Al2HfO5 (aluminum hafnium oxide) (space group C2/c, #15) / HSE06 / computed smallest direct gap: 5.983 eV
Mg2CdZnTe4 (magnesium cadmium zinc telluride) (space group Pmm2, #25) / WC / computed smallest direct gap: 1.371 eV
InAlS3 (indium aluminum sulfide) (space group R3m, #160), under biaxial strain of +1.5% in the (0001) plane / M08-SO / computed smallest direct gap: 4.997 eV
Be2ZnHgS4 (space group P-42m) / r2SCANh / computed smallest direct gap: 2.936 eV
Pb2ZrTiO6 (lead zirconium titanium oxide) (space group Cm, #8), under biaxial strain of -3% in the (010) plane / HSE06 / computed smallest direct gap: 3.448 eV / energy relative to the unstrained cell: 19.37 meV/atom / mean in-plane stress, positive in tension: -7.915 GPa
Ga2S3Sb2Se2Te (space group P1, #1), in the Ga2Al2TeS3Se2 lattice / evGW@r2SCAN / computed smallest direct gap: 1.146 eV
Cd2HgMgSeTe3 (space group Cm, #8) / GW (G0W0@r2SCAN) / computed smallest direct gap: 1.369 eV
As2Se3 (space group Pnma, #62), in the As2S3 lattice / MN15 / computed smallest direct gap: 2.350 eV [lab value: unstrained As2Se3 (phase not stated): smallest direct gap 2.2 eV (single crystal, optical absorption and photoconduction)]
Br3ClKOV (space group P1, #1), under biaxial strain of -0.75% in the (001) plane / GLLB-SC / computed smallest direct gap: 1.715 eV
Al3As3InSb (space group P3m1, #156) / HSE06 / computed smallest direct gap: 1.066 eV / hole mass (harmonic mean over directions): 0.243 m_e
Ga2GeSe (space group I-42d, #122), P = 8 GPa / revM06 / computed smallest direct gap: 3.239 eV
wurtzite BAs (space group P63mc), -4.5% uniaxial strain along [0001] / r2SCAN / computed smallest direct gap: 1.902 eV [lab value: unstrained BAs (F-43m): smallest direct gap 4.12 eV (298 K, ellipsometry)]
GeO (space group P2_13, #198) / HSE06 / computed smallest direct gap: 3.649 eV
CaTe (calcium telluride) (space group P6_3/mmc, #194), +1% uniaxial deformation along [1-100] / HSE06 / computed smallest direct gap: 2.894 eV
SrCaLi2P2 (space group P-3m1) / TPSS / computed smallest direct gap: 1.550 eV
Cu2MgSe2SiTe2 (space group Fmm2, #42) / HSE06 / computed smallest direct gap: 1.510 eV
AgAlS2 (silver aluminum sulfide) (space group P3m1, #156), under biaxial strain of -1.5% in the (0001) plane / MVS / computed smallest direct gap: 2.653 eV [lab value: unstrained AgAlS2 (I-42d): band gap 3.19 eV (single crystal, 300 K, thermoreflectance)]
rhombohedral BaTiO3 (space group R3m) / ωB97X / computed smallest direct gap: 9.070 eV [lab value: BaTiO3 (tetragonal, P4mm): smallest direct gap 3.05 eV (single crystal, 298 K, from k^2 extrapolation, optical absorption edge)]
4H-S2Sn / GW (G0W0@PBE) / computed smallest direct gap: 2.363 eV [lab value: S2Sn (P-3m1): smallest direct gap 2.88 eV (optical measurement)]
Rb2LiYF6 (rubidium lithium yttrium fluoride) (space group Fm-3m, #225) / PBEsol / computed smallest direct gap: 7.090 eV
Ba3Sn2O7 (barium tin oxide) (space group Cmmm, #65), under biaxial strain of -1% in the (001) plane / r2SCAN / computed smallest direct gap: 2.717 eV
Al2AsCuSe2 (space group I-4m2, #119) / PBEsol / computed smallest direct gap: 0.655 eV
SnBiSe3 (tin bismuth selenide) (space group R-3, #148) / BEEF-vdW / computed smallest direct gap: 0.316 eV
Li2SiTe4Zn (space group I-42m, #121) / r2SCANh / computed smallest direct gap: 1.888 eV
ScMoN3 (space group Ama2), +4.5% biaxial strain in the (100) plane / HSE06 / computed smallest direct gap: 2.407 eV / energy relative to the unstrained cell: 26.93 meV/atom / mean in-plane stress, positive in tension: 5.781 GPa
AlP (aluminum phosphide) (space group P4_2/mnm, #136), biaxially strained by +3% in the (100) plane, cell otherwise fixed / GW (G0W0@PBE) / computed smallest direct gap: 2.408 eV [lab value: unstrained AlP (zincblende, F-43m): smallest direct gap 3.62 eV (298 K)]
MgCdZn3Te5 (space group R3m) / BLYP / computed smallest direct gap: 0.626 eV
CdInPSe (space group R3m, #160) / r2SCAN / computed smallest direct gap: 0.939 eV
LiO (lithium oxide) (space group C2/m, #12), P = 3 GPa / DD-r2SCANH / computed smallest direct gap: 7.399 eV [lab value: LiO (P63/mmc) at ambient pressure: optical gap 3.0 eV (powder, 295 K, UV/Vis diffuse reflectance)]
BeGeK2Te4 (space group I-4, #82), under biaxial strain of +1% in the (001) plane / DD-r2SCANH / computed smallest direct gap: 2.363 eV
ordered Ge0.1Si0.9 (space group I-4, #82) / HSE06 / computed smallest direct gap: 1.862 eV
rhombohedral Al4C3, biaxially strained by +2% in the (10-10) plane, cell otherwise fixed / r2SCAN / computed smallest direct gap: 2.362 eV